Simulation summary

Fe2CoNi3B6 in Amm2, Pd_Ni (site 2 of 2), site fraction 1/6 / PBEsol / lattice parameter a 3.016 Å / b lattice parameter 8.655 Å / lattice constant c 7.318 Å / average bond length at the dopant site (7 nearest neighbors) 2.203 Å / change in cell volume per atom 2.731 %
GaAlNAs in P3m1 / PBEsol / average DOS within approximately ±0.4 eV of the Fermi level 0.111 states/eV per atom
TiAsI in P3m1, sheet, 1 layer / HSEsol / calculated minimum direct band gap 1.586 eV
CsFe2SiAs (100) surface in I4mm, thickness t = 3.7 Å / PBEsol / net spin moment 0.8 μB/atom
PbSO3, sheet / r2SCAN / electron affinity (EA) 1.7 eV
Cd2Sn3O8 in C2/m / PBE / lattice parameter a 10.99 Å / b lattice parameter 6.393 Å / lattice constant c 5.486 Å
L10 CuNi / MACE-MPA-0 (machine-learned potential) / ΔE_mix vs. Fm-3m Ni and Fm-3m Cu 45.46 meV per atom
HfRh3 (111) surface in Pm-3m, thickness t = 6.8 Å / RPBE / work function φ 4.6 eV
In2AlGa3Se4S2, atomically thin sheet / PBE+D3(BJ) / calculated electronic band gap 1.8 eV
SbAs3N4, atomically thin sheet / SCAN (remark: doubtful: it includes the strain energy of another functional's geometry) / alloy formation energy referenced to the corresponding AsN and SbN sheets 8.678 meV per atom
Mn2Fe3Pt3Ni4 in Pm / PET-OMat-S (machine-learned potential) / volume 12 A^3/atom
In2AlN3 in P3m1, neutral N vacancy (site 2 of 6), 48-atom cell, from the pure elements / PET-MAD-S 1.6+D3(BJ) (machine-learned potential) / formation enthalpy 3.3 eV
HfZr2N3 (100) surface in C2/m, thickness t = 13.7 Å / PBEsol (remark: doubtful: it includes the strain energy of another functional's geometry) / surface energy 1.7 J/m^2
calcium chloride (CaCl2), (111) surface slab, thickness ≈ 8 Å, F substituted for the outermost Cl / HSE06@PBE / ionization potential (IP) 7.7 eV
Mn2CoNiP2 in P2_1/m / r2SCAN / calculated electronic band gap 0.0 eV
Si2C3 in C2/m / PBEsol / lattice parameter a 15.55 Å / b lattice parameter 3.001 Å / lattice constant c 4.396 Å / density ρ 3.110 g/cm³ / average distance from each atom to its closest neighbor 1.721 Å / β (conventional cell) 106.4 degrees
ScAl3O6 in R3 / PBEsol / calculated electronic band gap 5.1 eV
baddeleyite titania (010) surface, thickness t = 7.3 Å / PBEsol / surface energy 1.9 J/m^2; vs expt.: TiO2 (rutile, P42/mnm): mean surface energy = 2.2 J/m² (anhydrous surface)
Al2TaVO8 in I-4 / PBEsol (remark: doubtful) / orientationally averaged effective hole mass (harmonic average) 2.339 m0
NiPS3 in C2/m / r2SCAN+rVV10 (remark: not the ground state) / highest spin magnetic moment among all atomic sites 1.402 μ_B; vs expt.: ordered moment = 1.05 μB (monoclinic layered honeycomb, for Ni, quoted from earlier experiment)
SrHf3O6 in R3m / PBE / lattice parameter a 12.31 Å / lattice constant c 3.083 Å / density ρ 8.854 g/cm³ / average distance from each atom to its closest neighbor 2.117 Å / mean bond length at the Sr site for 6-fold coordination 2.618 Å
B27 titanium monosilicide (001) surface, thickness t = 4.9 Å / PBE (remark: doubtful: it includes the strain energy of another functional's geometry) / surface energy 2.4 J/m^2
Ti3CuAl2 (001) surface in P2/m, thickness t = 6.8 Å / LDA / work function φ 4.6 eV
Ge9SnSi2 in Cm / HSE06 / calculated electronic band gap 0.3 eV
VW2N3 in Amm2 / r2SCAN / average DOS within approximately ±0.4 eV of the Fermi level 0.481 states/eV per atom
2H-tungsten telluride in P6_3/mmc, atomically thin sheet, 1-layer slab / revTPSS / electron affinity (EA) 3.6 eV
Ta5NbN6 in P-6, V_Ta⁰ (site 3 of 4), 36-atom supercell, elemental reference states / PET-MAD-S 1.6 (machine-learned potential) / formation enthalpy 3.5 eV
ordered W0.5Mo0.5S2, atomically thin sheet / revPBE / ionization potential (IP) 5.7 eV
ordered Sn0.5Si0.5O2 in Cmmm, V_O⁰ (next to 1 Si and 2 Sn), +1% equibiaxial strain parallel to (001) ({001} of the underlying tetragonal lattice), 24-atom simulation cell, pure elements as reservoirs / RPBE (remark: doubtful: it includes the strain energy of another functional's geometry) / formation enthalpy 2.7 eV
NbVC2 in R-3m, N_i⁰, 28-atom host supercell / PBEsol / maximum host-atom displacement 1.519 Å
lithia (Li2O) in Fm-3m, (111) face, thickness t = 13.4 Å / PBEsol (remark: doubtful: it includes the strain energy of another functional's geometry) / surface energy 0.6 J/m^2
BeCdSn2P4 in I-4 / r2SCAN+D3(BJ) / orientationally averaged effective hole mass (harmonic average) 0.214 m0 / Hill-averaged shear modulus GH 41.61 GPa / isotropic Young's modulus in the Voigt–Reuss–Hill (VRH) scheme 105.2 GPa / highest Gamma-point phonon wavenumber of the calculated cell 533.7 cm^-1 / mixing enthalpy with respect to I-42d CdSnP2 and I-42d BeSnP2 24.90 meV per atom / Poisson's ratio (Voigt–Reuss–Hill average) 0.264